Simulation summary

At the PBEsol level, tetragonal Li₃Cr₂Zn₃ (P4mm) shows a density of states within about 0.2 eV of the Fermi level of 0.525 states/eV per atom, a spin polarisation near the Fermi level of -13.41 % and a largest spin moment on one atom of 3.401 μB.
At the SevenNet-l3i5 (machine-learned potential) level, tetragonal Co₂NiCu₂Al₅ (P4mm) (+0.75% (001) biaxial strain) shows an energy relative to the unstrained cell of 0.392 meV/atom and a mean in-plane stress, positive in tension of 0.657 GPa.
According to rVV10, VNbS4 (P-6m2) (-1.2% biaxial strain in the (0001) plane) has a density of states within about 0.2 eV of the Fermi level of 0.596 states/eV per atom, a spin polarisation near the Fermi level of -15.98 %, a largest spin moment on one atom of 0.802 μB, an energy relative to the unstrained cell of 3.367 meV/atom and a mean in-plane stress, positive in tension of -2.575 GPa.
At the PBE level, cubic YB₆ (yttrium hexaboride) (Pm3̄m) shows a volume of 9.8 Å³ per atom.
According to PBEsol, trigonal Co₃Cu₄Pt (P3m1) has a density of 11.12 g/cm³, a mean distance to the nearest neighbour of 2.482 Å, a lattice constant a of 2.554 Å, a lattice constant c of 16.55 Å and a mean distance from the Pt site to its 12 nearest neighbours of 2.621 Å.
According to PBE, delta-niobium(III) nitride has a volume of 10.8 Å³ per atom. Experimentally, it has a volume of 10.47 Å³/atom (diffraction).
According to PBEsol, orthorhombic ordered Ge₀.₅Si₀.₅O₂ (Cmmm) ([100] axis strained uniaxially by +3%) has a hole mass (harmonic mean over directions) of 1.325 m_e, an energy relative to the unstrained cell of 10.63 meV/atom and a uniaxial stress, positive in tension of 12.89 GPa.
At the PBEsol level, hexagonal TaInS₂ (P6̄m2) (uniaxially strained by +1.5% along [11̄00], zero transverse strain) shows a density of states within about 0.2 eV of the Fermi level of 0.318 states/eV per atom, a mean Fermi velocity of 5.053 10⁵ m/s, an energy relative to the unstrained cell of 1.911 meV/atom and a uniaxial stress, positive in tension of 2.288 GPa.